Calculated properties

Sn2Ge5Si (space group P3m1), -1.5% uniaxial deformation along [0001] by r²SCAN → theoretical Eg 0.00 eV
AlB2-type CaSi2 by BLYP → average DOS within approximately ±0.2 eV of the Fermi level 0.560 states/eV per atom, mean Fermi speed 6.537 10⁵ m/s
TiPd2Sn (space group P4/mmm) by PET-OMAD-S (machine-learned potential) (remark: without LO-TO splitting) → maximum zone-center phonon frequency (no LO-TO splitting) 235 cm⁻¹
CoNbTi4 (space group P4/mmm) by HSE → average DOS within approximately ±0.4 eV of the Fermi level 0.761 states/eV per atom, spin polarisation in the vicinity of the Fermi level -3.97 %, maximum local spin moment 1.674 Bohr magnetons
AlBaNaH6 (space group F-43m) by RPA@r²SCAN → formation energy from the elements -0.40 eV/atom
SnCaBa2Se2S2 (space group P2/m) by GGA-PBEsol → one-third of the trace of the high-frequency dielectric tensor 7.077, polarization-averaged long-wavelength refractive index 2.660
HgCd3S4 (space group P-43m) by HSE → theoretical Eg 1.64 eV
Ga2Si2O7 (space group C2/m) by r²SCAN → one-third of the trace of the high-frequency dielectric tensor 3.219, polarization-averaged long-wavelength refractive index 1.794
Hg2AsI2 (space group P-1), at p = 6 GPa by M05 → theoretical Eg 2.19 eV
PtZnSi (space group P4/nmm) by HSE (remark: doubtful: it includes the strain energy of another functional's geometry) → formation energy from the elements -0.54 eV/atom
zinc-blende CdS (space group F-43m) by r²SCAN+rVV10 → average volume per atom 25.2 Å3/atom; vs observed: volume 24.81 Å³/atom (diffraction)
Cd2STe (space group P3m1) by GAM (remark: without LO-TO splitting) → maximum zone-center phonon frequency (no LO-TO splitting) 262 cm⁻¹
SiC (space group P-6m2), -0.5% uniaxial deformation along [11-20] by LDA → theoretical Eg 1.48 eV; vs observed: unstrained SiC (4H, P63mc): band gap 3.2 eV (indirect)
CoNbSi (space group F-43m) by BEEF-vdW → bulk modulus B 190 GPa
Mg2AsN3 (space group Cmc2_1), lattice parameters set to Mg2SbN3 values by LDA → theoretical Eg 2.10 eV
B2 SrTe by PBE0 → average volume per atom 33.6 Å3/atom
Ca2PI (space group R3m) by GGA-PBEsol → average volume per atom 29.0 Å3/atom; vs observed: Ca2PI (R-3m): volume 29.75 Å³/atom (diffraction)
TaTi3C2N2 (space group P3m1) by HSE → theoretical Eg 0.00 eV
W2ZrS2Se4 (space group C2) by GGA-PBEsol (remark: doubtful: it includes the strain energy of another functional's geometry) → formation energy from the elements -0.73 eV/atom
AuCo (space group P4/nmm) by OFR2 (remark: doubtful: it includes the strain energy of another functional's geometry) → formation energy from the elements 0.14 eV/atom
Al3Pd2RhZr3 (space group P-62m) by GGA-PBEsol (remark: without LO-TO splitting) → maximum zone-center phonon frequency (no LO-TO splitting) 314 cm⁻¹
PbV3 (space group Cmcm) by GGA-PBEsol (remark: without LO-TO splitting) → maximum zone-center phonon frequency (no LO-TO splitting) 286 cm⁻¹
Al2SiO (space group I-42d) by r²SCAN → average volume per atom 15.5 Å3/atom
AlGaRu2 (space group P4/mmm) by GGA-PBEsol → bulk modulus B 226 GPa
TlVOBr3Cl (space group P1) by r²SCAN+rVV10 → density 5.265 g/cc, average nearest-neighbour interatomic distance 2.285 angstrom, unit cell dimension b 6.504 angstrom, average nearest-neighbor distance at the 14-coordinate Tl site 3.561 angstrom
GaPtYCa (space group Amm2) by HSE → bulk modulus B 63 GPa
InZnSc2 (space group P4/mmm), under +6.75% shear between [100] and [001] by GGA-PBEsol → average DOS within approximately ±0.2 eV of the Fermi level 0.776 states/eV per atom, mean Fermi speed 2.755 10⁵ m/s, ΔE vs. the undeformed cell 20.97 meV/atom, shearing stress (τ) 4.995 GPa
ZnRh2CaSi (space group I4mm), at p = 5 GPa by r²SCAN → theoretical Eg 0.00 eV
Mn2EuP2 (space group P-3m1) by PET-OMat-S (machine-learned potential) → average volume per atom 17.3 Å3/atom
InMg (space group P4/mmm) by HISS (remark: without LO-TO splitting) → maximum zone-center phonon frequency (no LO-TO splitting) 202 cm⁻¹
Ca4Sc6O13 (space group I-43m) by GGA-PBEsol → theoretical Eg 3.79 eV
GeTiO4 (space group Cc), +2% biaxial strain parallel to (100) by LDA (remark: doubtful: the cells may differ in a second way, such as a distortion that only some of them made, so their differences needn't come from the stated change) → theoretical Eg (direct) 4.186 eV